Computed values

Ba₂Ni₆As₅ in I4/mmm
functional: r2SCAN meta-GGA
modulus of elasticity in shear: 35 GPa
elastic modulus (E): 91 GPa

V₇O₁₃ in P1̄
functional: r2SCAN+U+rVV10
modulus of elasticity in shear: 100 GPa
elastic modulus (E): 260 GPa

ordered W₀.₁₂₅Mo₀.₈₇₅Se₂ in Cm
functional: r2SCAN+rVV10
modulus of elasticity in shear: 34 GPa
elastic modulus (E): 83 GPa

CaLaGa in P6₃/mmc
functional: r2SCAN meta-GGA
modulus of elasticity in shear: 29 GPa
elastic modulus (E): 70 GPa

TaO(AsO₄) in Pnma
functional: r2SCAN meta-GGA
modulus of elasticity in shear: 44 GPa
elastic modulus (E): 118 GPa

Pd4GeSi in Pnma
functional: r2SCAN meta-GGA
modulus of elasticity in shear: 50 GPa
elastic modulus (E): 136 GPa

chalcopyrite ZnSiSb₂
functional: r2SCAN+rVV10
modulus of elasticity in shear: 35 GPa
elastic modulus (E): 88 GPa

LaMn₃Fe₄O₁₂ in Im3̄
functional: r2SCAN+U
modulus of elasticity in shear: 101 GPa
elastic modulus (E): 260 GPa

Fe₄AlSi₃ in R3
functional: r2SCAN meta-GGA
modulus of elasticity in shear: 117 GPa
elastic modulus (E): 289 GPa

Sc₂InSe₄ in C2/m
functional: r2SCAN+rVV10
modulus of elasticity in shear: 23 GPa
elastic modulus (E): 58 GPa

Te2SO7 in Pmn21
functional: r2SCAN+D4
modulus of elasticity in shear: 22 GPa
elastic modulus (E): 54 GPa

Gd3AlO in Pm-3m
functional: r2SCAN meta-GGA
modulus of elasticity in shear: 50 GPa
elastic modulus (E): 126 GPa

Mn₃GaN (manganese gallium nitride) in Pm3̄m
functional: r2SCAN meta-GGA
modulus of elasticity in shear: 68 GPa
elastic modulus (E): 170 GPa

Ga2Se3 in P21/m
functional: r2SCAN+D4
modulus of elasticity in shear: 8 GPa
elastic modulus (E): 22 GPa
experiment: Ga2Se3 (F-43m): Young's modulus 60.5 GPa (Berkovich nanoindentation)

Ti₄CuO₂ in Cmcm
functional: r2SCAN meta-GGA
modulus of elasticity in shear: 96 GPa
elastic modulus (E): 247 GPa

Sr₃ZnSe₄ in P4̄3m
functional: r2SCAN+rVV10
modulus of elasticity in shear: 4 GPa
elastic modulus (E): 13 GPa